First-principles data

With SCAN, we obtain for KCuAgI3 (space group Pmm2) (remark: doubtful: it includes the strain energy of another functional's geometry) a formation energy per atom of -0.79 eV atom⁻¹.

Calculations on CsGaO2 (space group Fd-3m) (at 15 GPa) with HSE06@PBE yield a computed band gap of 5.96 eV.

Calculations on indium aluminum nitride (InAl$_2$N$_3$) (space group #156) (biaxially strained by -4.5% in the (0001) plane) with PBE0@PBE yield a computed band gap of 2.67 eV.

With PET-OMat-S (machine-learned potential), we obtain for cadmium beryllium sulfide (Cd$_5$Be$_2$S$_7$) (space group #160) an elastic constant C$_{44}$ of 18.71 GPa, a Poisson's ratio (Voigt–Reuss–Hill average) of 0.364, a longitudinal sound velocity v$_l$ (polycrystalline) of 4.382 km/s, a polycrystalline transverse sound velocity of 2.028 km/s and a θ$_D$ from elastic constants of 240.3 K.

Calculations on indium gallium aluminum nitride (In$_4$Ga$_3$AlN$_8$) (space group #81) with HSE06@PBE yield a computed min. direct gap of 1.621 eV.

Calculations on Pb$_6$OTe$_5$ (space group #12) with r2SCAN yield a directional harmonic mean hole mass ⟨1/m$_h$*⟩⁻¹ of 0.203 m_0.

With r2SCAN, we obtain for AlNbCSi (space group #160) a mean atomic volume of 13.2 A^3/atom.

Calculations on RhCo3 (space group Cmmm) (+4.5% shear strain between [001] and [010]) with PBE yield a magnetic moment of 1.45 μB/atom.

Calculations on fluorite-type CoSi$_2$ (space group #225) (+1.5% (001) biaxial strain, out-of-plane dimension fixed) with PBEsol yield a density of states within about 0.2 eV of the Fermi energy of 0.352 states/eV per atom, a mean Fermi velocity ⟨v$_F$⟩ of 7.314 10⁵ m/s and an elastic strain energy of 7.391 meV per atom.

Calculations on cubic LaAlO$_3$ (space group #221) with LAK yield a lowest optical phonon frequency at Γ (imaginary shown as negative) of 168.2 1/cm.

With PBE, we obtain for TaCSi (space group #43) (at p = 1.5 GPa) a density of states within about 0.2 eV of the Fermi energy of 0.437 states/eV per atom.

Calculations on chromium phosphide (Cr$_3$P) (space group #121) with PBEsol yield a crystal density of 6.984 g/cc, an avg. NN distance r$_{NN}$ of 2.274 angstrom, an a-axis lattice constant of 8.948 angstrom, a unit-cell edge length c of 4.441 angstrom and a d$_{avg}$ (Cr site to first-shell neighbours) of 2.612 angstrom. In the lab, Cr3P (I-4) shows a density of 6.501 g/cm³ (X-ray).

With PBE, we obtain for a nanosheet of scandium niobium selenide (ScNbSe$_6$) (remark: doubtful) a work function φ of 5.56 eV.

Calculations on ordered In$_{0.75}$Al$_{0.25}$ (space group #123) with r2SCAN yield a mean atomic volume of 23.8 A^3/atom.

With PBE, we obtain for cubic Y2O3 (space group Ia-3) (-1% biaxial strain in the (001) plane) a crystal density of 5.006 g/cc, an avg. NN distance r$_{NN}$ of 2.253 angstrom, a shortest bond length from O to its first coordination sphere of 2.248 angstrom, a maximum first-shell bond length around oxygen of 2.344 angstrom and an out-of-plane strain ε$_⊥$ for the (001) orientation of 0.979 %. When unstrained Y2O3 (bcc, Ia-3) is measured, the density is 5.03 g/cm³.

Calculations on intermetallic NiPt (space group #166) with PBE yield a magnetic moment of 0.51 μB/atom. Experiment gives NiPt (disordered, Fm-3m) a saturation moment per atom of 0.25 μB (disordered, vibrating sample magnetometer).

With PBEsol, we obtain for hcp Ta (space group #194) a density of states within about 0.2 eV of the Fermi energy of 1.229 states/eV per atom, a mean Fermi velocity ⟨v$_F$⟩ of 5.185 10⁵ m/s and an energy difference ΔE with respect to the P42/mnm phase of 281.9 meV per atom.

With HSE06@PBE, we obtain for BaSrZr2O6 (space group Amm2) (+0.8% biaxial strain in the (100) plane) a computed min. direct gap of 5.450 eV.

Calculations on gallium phosphide (GaP) (space group #166) (biaxially strained by +2.4% in the (0001) plane) with GFN1-xTB (tight binding) yield a mean atomic volume of 24.4 A^3/atom. As measured, unstrained GaP (F-43m) has a volume of 20.24 Å³/atom (diffraction).

With LDA, we obtain for GeSSe (space group #156) a mean atomic volume of 20.0 A^3/atom.

Calculations on CrTiCAs (space group #160) with r2SCAN yield a density of states within about 0.4 eV of the Fermi energy of 0.728 states/eV per atom.

With r2SCAN, we obtain for calcium zinc molybdenum oxide (Ca$_2$ZnMoO$_6$) (space group #87) an electron band mass of 2.08 m_0.

With PBEsol, we obtain for CaHfO2S (space group P4/mmm) a crystal density of 5.588 g/cc, an avg. NN distance r$_{NN}$ of 2.302 angstrom, an a-axis lattice constant of 4.063 angstrom, a unit-cell edge length c of 5.088 angstrom and an average distance from the Ca site to its 12 nearest neighbors of 3.128 angstrom.

With LDA, we obtain for β-MoSi2 (space group P6222) (remark: doubtful: the gap is so narrow that the bands may be crossed or inverted) a computed band gap of 0.02 eV.